formula & symmetry & case & theory & remark & result & experimental value \\
\hline
MnZnSe$_2$ & P$\bar{3}$m1 & - & PET-OMat-S (machine-learned potential) & - & volume per atom 19.9 Å^3/atom & - \\
InTe & - & sheet & HSE06@PBE & - & calculated band-gap energy 2.00 eV & - \\
ZrSnO$_4$ & Cmmm & -2% biaxial strain in the (010) plane & GW (G0W0 from LDA) & - & calculated min. direct gap 4.283 eV & - \\
W$_2$Mo$_2$SSe$_7$ & Pm & +1.5% biaxial strain in the (001) plane & HSE06@PBE & - & calculated min. direct gap 1.919 eV & - \\
CrO$_3$ & Ama2 & +0.8% biaxial strain in the (010) plane & PBE+D3(BJ) & - & lattice parameter a 5.795 Å; lattice constant b 8.408 Å; lattice parameter c 4.821 Å; density ρ 2.828 g cm⁻³; mean distance to the closest neighbouring atom 1.627 Å; shortest bond length from Cr to its first coordination sphere 1.581 Å & CrO3 (Ama2): a = 5.743, b = 8.557, c = 4.789 Å (diffraction, on the paper's own axes); unstrained CrO3 (Ama2): density = 2.8 g/cm³ \\
PbTe & - & 2D sheet, on the lattice of SnTe & HSE06@PBE & - & calculated min. direct gap 1.403 eV & - \\
Pt$_2$Pd$_2$GeSi$_3$ & Pm & - & WC & - & electronic density of states near the Fermi level (within about 0.2 eV) 0.268 states/eV per atom & - \\
HfZrVN3 & I4mm & - & DFT-PBEsol & - & density ρ 9.315 g cm⁻³; mean distance to the closest neighbouring atom 2.146 Å; lattice parameter a 3.121 Å; lattice parameter c 13.28 Å; average V-site bond length (6 nearest neighbors) 2.205 Å & - \\
4H-GeC & - & +2% biaxial strain in the (0001) plane, other dimensions held & MACE-MPA-0 (machine-learned potential) & - & strain energy E$_s$ 14.14 meV atom⁻¹; average of the two in-plane principal stresses (tension taken as positive) 8.862 GPa & - \\
TaAl & Cmmm & - & DFT-r2SCAN & - & formation enthalpy -0.28 eV per atom & TaAl (phase not stated): formation enthalpy = -19.2 kcal/mol (298 K) \\
AuScNI & R3m & - & r2SCAN+D3(BJ) & - & formation enthalpy -0.66 eV per atom & - \\
MnFeCo$_3$Pd$_3$ & R$\bar{3}$m & - & PET-OMat-S (machine-learned potential) & - & bulk elastic modulus 160 GPa & - \\
ordered YAl$_{2.5}$In$_{0.5}$ & I4/mmm & - & DFT-PBE & - & lattice parameter a 6.147 Å; lattice parameter c 8.590 Å; density ρ 4.375 g cm⁻³; mean distance to the closest neighbouring atom 3.055 Å & - \\
Hf2Ti3C5 & R-3m & +1% biaxial strain in the (0001) plane, other dimensions held & DFT-PBE & - & mean distance to the closest neighbouring atom 2.242 Å; shortest bond length from C to its first coordination sphere 2.218 Å; first-shell C bond distance (max.) 2.297 Å & - \\
BiAlO$_3$ & Imma & - & LAK & doubtful: it includes the strain energy of another functional's geometry & formation enthalpy -2.25 eV per atom & - \\
Ga$_2$AlN$_3$ & P3m1 & -1% biaxial strain in the (11-20) plane & DFT-PBEsol & - & perpendicular strain ε$_⊥$ along the (11$\bar{2}$0) normal 0.671 % & - \\
CdSn$_2$ZnO$_4$ & Pmm2 & at 3 GPa & PBE+D3(BJ) & - & volume per atom 15.4 Å^3/atom & - \\
LaAgAl$_3$ & I4mm & on the lattice of LaCuAl3 & rev-vdW-DF2 & - & electronic density of states near the Fermi level (within about 0.2 eV) 0.268 states/eV per atom & - \\
ordered Mo$_{0.5}$W$_{0.5}$Sb & P$\bar{3}$m1 & - & MACE-MPA-0 (machine-learned potential) & - & volume per atom 21.6 Å^3/atom & - \\
LiAuSn2 & P-3m1 & -1% uniaxial strain along [0001] & TPSS & - & electronic density of states near the Fermi level (within about 0.2 eV) 0.352 states/eV per atom; mean Fermi velocity ⟨v$_F$⟩ 9.812 10⁵ m/s; strain energy E$_s$ 0.308 meV atom⁻¹; stress along the uniaxial loading direction (positive for tension) -0.545 GPa & - \\
Na$_2$Mg$_5$Sn$_3$ & I4/mmm & +0.75% biaxial strain in the (001) plane & DFT-PBEsol & - & electronic density of states near the Fermi level (within about 0.2 eV) 0.325 states/eV per atom; strain energy E$_s$ 0.216 meV atom⁻¹; average of the two in-plane principal stresses (tension taken as positive) 0.169 GPa & - \\
KLaNb2Se6 & P4/mmm & - & DFT-PBE & - & formation enthalpy -0.98 eV per atom & - \\
hexagonal Li3P & P63/mmc & -0.5% biaxial strain in the (11-20) plane & DFT-PBEsol & - & volume per atom 14.3 Å^3/atom & unstrained Li3P (P63/mmc): volume = 14.63 Å³/atom (167 K, diffraction) \\
chalcopyrite MgSiN$_2$ & - & +0.8% uniaxial strain along [001] & DFT-HSE06 & doubtful: it includes the strain energy of another functional's geometry & strain energy E$_s$ 0.757 meV atom⁻¹ & - \\
SnSi$_5$ & P3m1 & +2.4% biaxial strain in the (0001) plane & DFT-r2SCAN & - & lattice parameter a 4.071 Å; lattice parameter c 9.691 Å; density ρ 3.093 g cm⁻³; mean distance to the closest neighbouring atom 2.401 Å; shortest bond length from Si to its first coordination sphere 2.345 Å; first-shell Si bond distance (max.) 2.603 Å & - \\
TiCuW$_2$ & R3m & - & DFT-PBEsol & - & ρλ figure of merit for c-axis transport 15.65 10⁻¹⁶ Ω m² & - \\
SnSi3Ge4 & Amm2 & -1.2% biaxial strain in the (010) plane & GFN1-xTB (tight binding) & - & volume per atom 23.8 Å^3/atom & - \\
K$_4$SnO$_4$ & P$\bar{1}$ & -0.5% biaxial strain in the (001) plane & DFT-PBEsol & - & strain energy E$_s$ 0.267 meV atom⁻¹; average of the two in-plane principal stresses (tension taken as positive) -0.285 GPa & - \\
cubic ZrO$_2$ & Fm$\bar{3}$m & - & rigid-ion Morse (force field) & without LO-TO splitting & highest-frequency Γ mode without LO–TO splitting 714 1/cm & ZrO2 (monoclinic, P21/c): highest zone-centre phonon = 757 cm⁻¹ (highest Raman-active mode, Raman spectroscopy) \\
Fe$_7$Sn$_4$ & P$\bar{6}$m2 & - & DFT-r2SCAN & - & electronic density of states near the Fermi level (within about 0.4 eV) 0.655 states/eV per atom; spin polarization near the Fermi level -58.55 %; maximum atom-resolved spin moment 2.821 μ_B & - \\
PtCoNiAl & P4mm & on the lattice of TiCoNiAl & DFT-PBE & - & total magnetic moment per atom 0.38 μ_B/atom & - \\
IrPtO4 & Cmmm & - & DFT-PBE & - & first-shell O bond distance (max.) 2.039 Å & - \\